Computed values

crystal; space group; case; functional; remark; result; measured
Sb2SSeTe; #11; -; r2SCAN+D3(BJ); -; volume 28.9 Å³/atom; -
Zr2CO; #160; lattice fixed to that of Ti2CO; DFT-PBEsol; -; "resistivity from phonons at 300 K (in the basal plane) 8.971 μΩ cm; resistivity from phonons at 300 K (along c) 18.92 μΩ cm; electron-phonon coupling constant λ 0.187; electrons' mean free path at 300 K 21.80 nm"; -
LaCu4In; #65; -; DFT (r2SCAN); -; phonon-limited resistivity at 300 K 21.2 μΩ cm; -
Gd3ScO; #221; under 4.5 GPa pressure; WC; not the ground state; net moment 4.29 μB/atom; -
Ge3Si5; #160; -; hybrid DFT (HSE06); -; calculated band gap 1.06 eV; -
Ca3NBi; #194; -; r2SCAN+D4+SOC; -; volume 24.6 Å³/atom; Ca3NBi (Pm-3m): volume = 23.36 Å³/atom (diffraction)
Si3As4; #215; -; DFT-PBEsol; -; energy of formation -0.02 eV/atom; -
BaMg2Se2S; #44; -; hybrid DFT (HSE06); -; volume 25.2 Å³/atom; -
In5N2AsSb2; #160; -; DFT (r2SCAN); -; energy of formation 0.12 eV/atom; -
SrAu5; #191; -; DFT (r2SCAN); -; volume 21.3 Å³/atom; volume = 21.10 Å³/atom (diffraction)
TiRu2; #65; -; DFT-PBEsol; -; "density of states within about 0.2 eV of the Fermi level 1.163 states/eV per atom; shear modulus (Hill average) 74.28 GPa; Young's modulus (Hill average) 202.4 GPa; Drude plasma energy (mean over directions) 5.805 eV; resistivity times mean free path, ρλ (mean over directions) 6.210 10⁻¹⁶ Ω m²; Poisson's ratio (Hill average) 0.362"; -
CdIn2S4; #82; lattice fixed to that of CdGa2S4; DFT-PBEsol; doubtful; mean electron mass 0.16 m_e; unstrained CdIn2S4 (Fd-3m): electron mass = 0.19 m_e (single crystal, density-of-states mass from Seebeck and Hall measurements)
YAlO3; #62; under 9 GPa pressure; DFT (r2SCAN); -; "lowest optical phonon at the zone centre (negative if imaginary) 138.8 cm⁻¹; mean electronic relative permittivity 3.854; long-wavelength refractive index (mean over directions) 1.963"; "YAlO3 (Pnma) at ambient pressure: refractive index = 1.95; YAlO3 (orthorhombic distorted perovskite (Pbnm), Pnma) at ambient pressure: electronic permittivity = 3.677 (single crystal, along a, 300 K, spectroscopic ellipsometry)"
CsCdTlCl6; #149; -0.75% equibiaxial strain in (0001); DFT-PBEsol; -; static permittivity 7.3; -
LaIBr2; Cmc21; +1% uniaxial strain along [100]; rVV10; without LO-TO splitting; top optical phonon 156 cm-1; -
TaMnTe4; #10; -; hybrid DFT (HSE06); -; net moment 0.70 μB/atom; -